DFT results

Within DFT-PBE, Pt4TiSi3 (Pm) (remark: doubtful: it includes the strain energy of another functional's geometry) is found to have a ΔHf of -0.7 eV atom⁻¹.

ordered Mg0.5Zn0.5O (#166) was studied in rSCAN, where its ΔHf equals -2.3 eV atom⁻¹.

Within PET-OMat-S (machine-learned potential), Cu3PAs (#25) is found to have a ΔHf of 0.1 eV atom⁻¹.

AgCuAl (#107) was studied in DFT-PBE, where its ΔHf equals -0.1 eV atom⁻¹.

Cd3SO6 (#11) was studied in MACE-MPA-0 (machine-learned potential) (remark: doubtful: it includes the strain energy of another functional's geometry), where its ΔHf equals -1.3 eV atom⁻¹.

Sc4Ni7Ga6 (#229) was studied in DFT-PBE, where its ΔHf equals -0.6 eV atom⁻¹.

Within DFT-r2SCAN, Nb2FePt3 (#166) (remark: not the ground state; doubtful: it includes the strain energy of another functional's geometry) is found to have a ΔHf of -0.3 eV atom⁻¹.

Y2TaNbO8 (#3) was studied in RPBE (remark: doubtful: it includes the strain energy of another functional's geometry), where its ΔHf equals -3.2 eV atom⁻¹.

Within MACE-MPA-0 (machine-learned potential), TiC3O8 (C2/m) is found to have a ΔHf of -0.4 eV atom⁻¹.

Within DFT-PBEsol, NiPtS2 (#164) is found to have a ΔHf of -0.2 eV atom⁻¹.

Hg3Bi2S2Cl8 (#12) was studied in r²SCAN+rVV10, where its ΔHf equals -0.9 eV atom⁻¹.

Sr2HfSnO6 (I4/m) was studied in WC, where its ΔHf equals -3.1 eV atom⁻¹.

Within DFT (LDA), TaWS4 (P2/m) (remark: doubtful: it includes the strain energy of another functional's geometry) is found to have a ΔHf of -1.0 eV atom⁻¹.

Within DFT-PBEsol, BaGa2ZrO6 (#155) is found to have a ΔHf of -2.4 eV atom⁻¹.

Within SevenNet-l3i5 (machine-learned potential), HgMg2SeTe2 (P3m1) is found to have a ΔHf of -0.7 eV atom⁻¹.

Within rev-vdW-DF2, marcasite-type RuSb2 (Pnnm) (remark: doubtful: it includes the strain energy of another functional's geometry) is found to have a ΔHf of -0.1 eV atom⁻¹. Experimentally, it has a formation enthalpy of -50.4 kJ/mol (give or take 0.016, by direct synthesis calorimetry).

Within DFT-PBEsol, ordered Sn0.375Ge0.375Si0.25 (#156) is found to have a ΔHf of 0.1 eV atom⁻¹.

Within DFT (LDA), Cu2Al2SSe3 (#5) is found to have a ΔHf of -0.7 eV atom⁻¹.

Within PET-OMAD-S (machine-learned potential), InGa2Sb3 (P3m1) is found to have a ΔHf of -0.1 eV atom⁻¹.

NiAs-type molybdenum mononitride (#194) was studied in DFT (LDA) (remark: doubtful: it includes the strain energy of another functional's geometry), where its ΔHf equals -0.8 eV atom⁻¹. In the lab, MoN (phase not stated) shows a formation enthalpy of -70 kJ/mol.

Within DFT-PBE, Mn4Co8Ga3Si (#166) is found to have a ΔHf of -0.3 eV atom⁻¹.

In2GaAs3 (#156) (P3m1 ordering, 17% unlike pairs) was studied in PET-OMat-S (machine-learned potential), where its ΔHf equals -0.2 eV atom⁻¹.

ordered InSb0.75As0.25 (#156) was studied in DFT-PBE, where its ΔHf equals -0.1 eV atom⁻¹.

Ga3PAsSb (#156) was studied in PET-OMAD-S (machine-learned potential), where its ΔHf equals -0.2 eV atom⁻¹.